First-principles data

Task: estimate the DFT-PBEsol result for CdGa4P4Se (R3m, rhombohedral).
Answer: energy of formation -0.40 eV per atom

Q: What does DFT (LDA) give for CaTlSCl (R3m) (remark: without LO-TO splitting)?
A: The top optical phonon is 270 cm⁻¹.

Task: estimate the DFT-PBEsol result for ordered In0.25Ga0.75P0.75Sb0.25 (P3m1, trigonal) (remark: without LO-TO splitting).
Answer: top optical phonon 362 cm⁻¹

Q: What does r²SCAN+SOC give for YAuIn5 (P4/mmm, tetragonal)?
A: The computed band gap is 0.00 eV.

Task: estimate the rigid-ion Morse (force field) result for Cu2O (Pn-3m, cubic) (strained +3% in shear between [110] and [001]) (remark: without LO-TO splitting).
Answer: top optical phonon 708 cm⁻¹
In the lab, unstrained Cu2O (Pn-3m) shows a highest zone-centre phonon of 79 meV (Γ4- (Γ15-) mode).

Task: estimate the DFT-r2SCAN result for Cd2Mg2STe3 (Amm2).
Answer: volume 31.6 Å³ per atom

Task: estimate the HSEsol result for SrCaAl (P4/nmm, tetragonal) (at the lattice parameters of SrCaZn).
Answer: density of states within about 0.2 eV of the Fermi level 0.685 states/eV per atom

Task: estimate the PET-OMat-S (machine-learned potential) result for AgSn3 (P4/mmm) (remark: without LO-TO splitting).
Answer: top optical phonon 102 cm⁻¹

Task: estimate the DFT-PBEsol result for ordered HgS0.75Te0.25 (Amm2, orthorhombic) (at the lattice parameters of Cd4S3Te).
Answer: computed band gap 0.00 eV

Q: What does PET-OMAD-S (machine-learned potential) give for InNbO4 (P2/c, monoclinic)?
A: The volume is 12.1 Å³ per atom.
Experiment gives it a volume of 11.96 Å³/atom (diffraction).

Task: estimate the DFT-PBEsol result for Al3PSb2 (I-4m2, tetragonal) (external pressure of 6 GPa).
Answer: volume 24.0 Å³ per atom

Task: estimate the DFT-PBEsol result for CaBi2O6 (P-31m).
Answer: bulk modulus 87 GPa

Q: What does PBEsol+DMFT give for CoCuAl2 (P4/mmm, tetragonal)?
A: The largest lasting moment of a d shell in the paramagnet is 0.270 μB, the largest instantaneous moment of a d shell is 1.331 μB and the mass enhancement of the quasiparticles is 1.426.

Q: What does PBE0 give for MgAu2F8 (C2/m) (-3% biaxial strain in the (001) plane)?
A: The computed smallest direct gap is 4.643 eV.

Q: What does DFT-PBEsol give for AuSb (P63/mmc, hexagonal) (remark: doubtful: two programs disagree under PBEsol)?
A: The resistivity at 300 K is 13.1 μΩ cm.

Q: What does DFT-r2SCAN give for In4Al2N3Sb3 (P3m1, trigonal)?
A: The density of states within about 0.4 eV of the Fermi level is 0.196 states/eV per atom.

Task: estimate the DFT-r2SCAN result for Sc2GeTe (R-3m, rhombohedral).
Answer: density 5.149 g/cm³, mean distance to the nearest neighbour 2.800 Å, lattice constant a 4.013 Å, lattice constant c 20.13 Å and mean distance from the Te site to its 6 nearest neighbours 2.997 Å

Q: What does DFT-PBEsol give for ordered In0.5Al0.5As0.5Sb0.5 (P2221, orthorhombic)?
A: The energy of formation is -0.17 eV per atom.

Task: estimate the DFT-PBEsol result for ordered InP0.5Sb0.5 (R3m, rhombohedral).
Answer: bulk modulus 52 GPa

Task: estimate the DFT (LDA) result for NaCuC2 (P4/mmm, tetragonal).
Answer: energy of formation 0.50 eV per atom

Task: estimate the DFT-PBEsol result for Au3PS4 (I-42m, tetragonal).
Answer: density of states within about 0.2 eV of the Fermi level 0.073 states/eV per atom

Q: What does DFT-PBEsol give for NiTa2S2O4 (Cm) (remark: doubtful)?
A: The energy of formation is -1.72 eV per atom.

Q: What does DFT-r2SCAN give for SnGe5S2Te4 (Cm, monoclinic) (uniaxial strain ε = -1% along [100])?
A: The volume is 26.6 Å³ per atom.

Q: What does DFT-r2SCAN give for KLiTe (P4/nmm, tetragonal)?
A: The volume is 30.0 Å³ per atom.
When KLiTe (P4/nmm) is measured, the volume is 30.12 Å³/atom (diffraction).